Calculations on Gd(NO3)(OH)2 in P21 with optB88-vdW yield a heat of formation of -1.63 eV atom⁻¹.

With optB88-vdW, we obtain for SrSeO4 in P21/c a computed minimum direct energy gap of 3.57 eV.

Calculations on cubic USi3 in Pm-3m, No. 221 with r²SCAN+D4 (remark: in its own antiferromagnetic order) yield a magnetic moment of 0.00 μB/atom.

With PBE+D3, we obtain for orthorhombic perovskite ZrBaS3 a cell volume per atom of 24.5 Å³/atom.

With LAK, we obtain for gillespite (FeBaSi4O10) a computed band gap of 2.28 eV.

Calculations on tetragonal MnGeAs2 in I-42d, No. 122 with rVV10 yield a heat of formation of 0.06 eV atom⁻¹.

As measured, SnPtMn (F-43m) has a = 6.264 Å (diffraction). Calculations on half-Heusler SnPtMn in F-43m, No. 216 with HSE06+D3 (remark: D3 may have made this false) yield a lattice parameter a of 6.172 angstrom.

Measurements on GaTe (C2/m) find a volume of 29.94 Å³/atom (diffraction). With MS2, we obtain for monoclinic GaTe a cell volume per atom of 31.7 Å³/atom.

Measurements on CoCl2 (R-3m) find a cohesive energy of 3.47 eV per atom. With r²SCAN+rVV10, we obtain for CdCl2-type CoCl2 in R-3m a cohesive energy of 3.61 eV atom⁻¹.

As measured, VNaSi2O6 (C2/c) has a volume of 10.70 Å³/atom (diffraction). With r²SCANh, we obtain for natalyite (VNaSi2O6) a cell volume per atom of 10.6 Å³/atom.

Experimentally, LiCl (Fm-3m) has a band gap of 9.4 eV (rock salt, mostly low-temperature values). With LAK, we obtain for B1 LiCl (r2SCAN-optimized structure) a computed band gap of 7.71 eV.

Calculations on cryolite-type YK3F6 in P21/c, No. 14 with r²SCAN+rVV10 yield a NAC-corrected ω_max at Γ of 477 cm⁻¹.

Calculations on monoclinic CuO with r²SCAN+D4 (remark: the highest polar mode's) yield an ωTO(Γ) of 540 cm⁻¹.

Calculations on monoclinic BiBa6B3S12 in P21/c, No. 14 with DFT-r2SCAN yield a cohesive energy of 4.75 eV atom⁻¹.

With vdW-DF2, we obtain for spinel Cr2MnS4 a sound velocity, longitudinal of 5.83 km s⁻¹, a S-wave velocity VS of 3.17 km s⁻¹ and a θD of 390 K.

As measured, ScSmO3 (Pnma) has a volume of 12.70 Å³/atom (diffraction). Calculations on perovskite ScSmO3 with DFT-r2SCAN yield a cell volume per atom of 12.7 Å³/atom.

Calculations on ilmenite TiCoO3 (cell and ions relaxed in r2SCAN+U) with CAM-B3LYP yield a computed minimum direct energy gap of 7.00 eV.

In the lab, Bi4Ge3O12 (I-43d) shows a static permittivity of 16 (cubic, single crystal, clamped). With DFT-r2SCAN, we obtain for cubic Bi4Ge3O12 in I-43d, No. 220 a total (electronic + ionic) dielectric constant of 15.5.

When FeCaSi2O6 (C2/c) is measured, the volume is 11.27 Å³/atom (298 K, diffraction). Calculations on hedenbergite (FeCaSi2O6) with optB88-vdW yield a cell volume per atom of 11.2 Å³/atom.

As measured, Ba2InSbSe5 (Cmc21) has an optical gap of 1.92 eV (at an unstated temperature). Calculations on Ba2InSbSe5 in Cmc21 with vdW-DF2 yield a computed band gap of 0.65 eV.

Calculations on chalcopyrite ZnGeAs2 in I-42d with SCAN yield a bulk elastic modulus of 70 GPa.

With RPBE, we obtain for Pt in Fm-3m a μ_spin(Pt) of 0.00 μ_B.

Calculations on ThCr2Si2-type Pd2BaAs2 in I4/mmm, No. 139 with r²SCAN0 yield a heat of formation of -0.91 eV atom⁻¹.

Calculations on monoclinic Bi7O5F11 in C2, No. 5 with vdW-DF3-opt2 yield a heat of formation of -2.18 eV atom⁻¹.